| crystal | symmetry | case | functional | result | experiment |
|---|---|---|---|---|---|
| tantalum(V) oxide (Ta2O5) | Cmmm, no. 65 | (100) face, 5.8 Å thick film | r2SCAN | theoretical minimum vertical band gap 3.262 eV | bulk Ta2O5 (Amm2): band gap 4.0 eV (powder, diffuse reflectance) |
| Bi2AlGa(11-20) surface | P3m1, no. 156 | 11.2 Å thick film | PBEsol | E_surf 0.38 J/m2 | - |
| MnP-type palladium monogermanide(001) surface | - | 9.5 Å thick film | PBEsol | N(E) within ~0.2 eV of EF 0.520 states/eV per atom | - |
| SnSi7 | P-43m, no. 215 | carbon substituting for silicon (next to 3 Si and 1 Sn), 1 out of 28 | HSE06@PBE | theoretical largest energy gap near the Fermi level 0.645 eV; theoretical E_LUMO − E_HOMO 0.645 eV | - |
| indium(III) arsenide (InAs) | R-3m, no. 166 | tin substituting for indium, biaxial ε∥ = +0.8% on (111), 25% Sn | PBEsol | a 4.030 Å; unit-cell edge length c 9.755 Å; mean dopant–neighbour distance over the 6 closest atoms 2.839 Å; lattice volume change on a per-atom basis 0.504 % | - |
| α-quartz silicon dioxide | - | - | revPBE | theoretical minimum vertical band gap 6.323 eV | SiO2 (P42/mnm): optical gap 8.75 eV (single crystal, 290 K, optical absorption threshold) |
| MgZn4Te5 | R3m | (11-20) surface, 6.5 Å film | PBEsol | electron affinity (EA) 3.71 eV | - |
| ZnCdMgS3 | C2221, no. 20 | - | PET-OMAD-S (machine-learned potential) | incompressibility 63 GPa | - |
| SiWO4(100) surface | Cmmm, no. 65 | 6.4 Å thick film | PBEsol | nearest-neighbor distance averaged over all atoms 1.826 Å; height difference between the highest and lowest nuclei in the film 5.993 Å; smallest interatomic separation 1.656 Å | - |
| Sb2Te3 | Pnma | sheet, 2 layers | HSE06@PBE | theoretical band gap Eg 0.83 eV | bulk Sb2Te3 (rhombohedral, R-3m): band gap 0.3 eV |
| MoNbS4 | P-6m2, no. 187 | neutral oxygen interstitial, 24-atom simulation cell, +3% equibiaxial strain parallel to (0001) | rVV10 | maximum change in position of a host atom 0.318 Å | - |
| monoclinic nickel(II) tungstate | - | - | LAK | largest on-site spin moment 1.700 μ_B | ordered moment 2.25 μB (for Ni, by neutron diffraction, on a single crystal) |